Computed values

According to DFT-PBE, GaScSb2SeTe5 (space group Pm) (remark: doubtful: the cell and its end members may not have kept one structure) has an energy relative to the composition-weighted average of GaSb3SeTe5 and GaSc3SeTe5 in their Pm forms of 6.144 meV per atom. According to PBE+D3(BJ), a 2D sheet of HfSnS2Se2 (space group P2/m) (4 ML) has a WF of 5.92 eV. According to HSE06@PBE, a V_Te^{0} center (next to 1 Te and 2 Zr) in a sheet of ZrTe5 (zirconium telluride) (36 atoms per supercell) (remark: doubtful: the k-points may have missed a band edge, or a crossing of bands) has a conduction band minimum below the vacuum level of 4.41 eV. According to DFT (LDA), the ordered Ga0.8Al0.2Sb (1 0 0) surface (space group Imm2) (6.5 Å thick layer) (remark: doubtful) has a WF of 4.79 eV. According to r²SCAN+D3(BJ), the (11-20) surface of ilmenite CdSnO3 (space group R-3) (8.2 Å film) has a valence band maximum below the vacuum level of 7.07 eV. At the MACE-MPA-0 (machine-learned potential) level, the ordered Ta0.5Nb0.5N (11-20) surface (space group P-6m2) (7.4 Å thick layer) shows a surface formation energy of 2.00 J m⁻². At the PET-OMAD-S (machine-learned potential) level, ordered CuCl0.5I0.5 (space group Pmc21) (remark: without LO-TO splitting) shows an ω_max(Γ) of 231 cm^-1. According to DFT (LDA), Pb substituting for In in CuInSe2 (space group P-4m2) (1 in 8) (remark: doubtful: it includes the strain energy of another functional's geometry) has a ΔE_sub of 1.11 eV. In the lab, PbF2 (Pnma) shows a volume of 16.01 Å³/atom (diffraction). According to MACE-MPA-0 (machine-learned potential), α-PbF2 (space group Pnma) has an atomic volume of 16.9 Å3/atom. According to DFT-PBEsol, a Zr_Ti center in TiTaSi2 (titanium tantalum silicide) (space group P-6m2) (doped with 11.1% zirconium) has a lattice parameter along the a axis of 2.925 Å, a cell parameter along the c axis of 8.291 Å, a doped-site bond distance d_avg, averaged over the 12 nearest neighbours of 2.836 Å and a lattice volume change on a per-atom basis of 1.256 %. Experimentally, Bi2O2Se (I4/mmm) has an ionisation energy of 5.1 eV (n-type, valence band level). At the DFT-PBE level, the (101) surface of Bi2O2Se (space group I4/mmm) (7.5 Å film) shows a valence band maximum below the vacuum level of 4.75 eV. When the (10-10) surface of ZnO (P63mc) is measured, the ionisation energy is 7.82 eV ((10-10) face). At the DFT-PBEsol level, the (10-10) surface of wurtzite ZnO (space group P63mc) (8.4 Å film) shows a valence band maximum below the vacuum level of 5.85 eV. In experiments on C (graphite, P63/mmc), the vacancy formation energy is 7 eV. According to r²SCAN+rVV10, a V_C^{0} center in 3R graphite (C) (in-plane strain: -0.75% biaxial, plane: (0001), cell size: 32 atoms, μ_i = μ_i(pure element)) (remark: doubtful: it includes the strain energy of another functional's geometry) has an energy of formation of 8.24 eV. At the revTPSS level, the orthorhombic CsPbBr3 (0 1 0) surface (space group Pnma) (4.5 Å thick layer) shows a conduction band minimum below the vacuum level of 2.33 eV. At the PET-MAD-S 1.6 (machine-learned potential) level, the ordered In0.5Al0.5Sb (11-20) surface (space group R3m) (6.8 Å thick layer) shows a surface formation energy of 0.55 J m⁻². At the DFT-PBEsol level, rock-salt SnC (remark: doubtful) shows an average DOS within approximately ±0.4 eV of the Fermi level of 0.373 states/eV per atom. At the HSE03 level, the ordered Sn0.5Ge0.5Te (0 1 0) surface (space group Cm) (4.3 Å thick layer) shows a calculated minimum direct band gap of 0.937 eV. In experiments on MgO (phase not stated), the surface energy is 1.2 J/m² (single crystal, effective cleavage initiation energy, approximate mean, precracked and tested at 77 K, double-cantilever beam cleavage). According to rSCAN, the h-MgO (10-10) surface (space group P63/mmc) (12.2 Å thick layer) (remark: doubtful: it includes the strain energy of another functional's geometry) has a surface formation energy of 1.25 J m⁻². According to PBE+D3(BJ), a Zn_In center (next to 1 In and 3 S) in ordered InSe0.5S0.5 (space group P-6m2) (doped with 6.25% zinc) has a lattice parameter along the a axis of 3.946 Å, a cell parameter along the c axis of 15.98 Å, a doped-site bond distance d_avg, averaged over the 4 nearest neighbours of 2.448 Å and a lattice volume change on a per-atom basis of -2.000 %. At the r²SCAN+rVV10 level, a V_Pd^{0} center (site 2 of 2) in PdSeS (space group P21/c) (supercell size: 24 atoms, reference: pure elements) (remark: doubtful: it includes the strain energy of another functional's geometry) shows an energy of formation of 1.55 eV. At the DFT-PBE level, the (0 0 1) face of MnS2 (manganese sulfide) (space group Pa-3) (11.0 Å thick layer) shows a WF of 4.88 eV. At the rSCAN level, Al substituting for Si (site 1 of 4) in Ca3LaSi8 (space group P-4m2) (12.5% Al) shows an average DOS within approximately ±0.4 eV of the Fermi level of 0.264 states/eV per atom. At the DFT-PBEsol level, ordered Mg0.5Cd0.5SO4 (space group Amm2) (remark: doubtful) shows a reciprocal of the direction-averaged inverse hole effective mass of 2.934 m_e. At the DFT (r2SCAN) level, the (1 1 0) face of LiAlH4 (lithium aluminum hydride) (space group P-43m) (8.5 Å thick layer) shows a conduction band minimum below the vacuum level of 2.72 eV.